Cu$_2$AgCl$_4$ (space group P$\bar{4}$2m); GFN1-xTB (tight binding); lowest optical phonon frequency at Γ (imaginary shown as negative): 51.85 cm⁻¹
AuNa$_2$Rb$_2$Br$_2$Cl (space group P2/m); vdW-DF3-opt2 (remark: doubtful); reciprocal of the direction-averaged inverse hole effective mass: 1.004 m_e
SnCdPb$_2$Te$_4$ (space group Cccm), +1.6% uniaxial strain along [100], other dimensions held; DFT-PBEsol; mean density of states in a window of roughly ±0.4 eV centred on E$_F$: 0.135 states/eV per atom; strain energy per atom: 1.746 meV per atom; applied uniaxial stress (σ > 0 for tension): 1.187 GPa
alpha-perfluoromethane, at 1 GPa; HSE06+D3 (remark: doubtful: the pseudopotential, basis or grid may have caused an error); mean atomic volume: 12.0 Å³ per atom [observed: CF4 (C2/c) at ambient pressure: volume 13.28 Å³/atom (diffraction)]